First-principles data

crystal & symmetry & functional & average volume per atom [Å³ per atom] & measured \\
\hline
YTl & R-3m & GGA-PBEsol & 26.1 & YTl (Pm-3m): volume 26.39 Å³/atom (diffraction) \\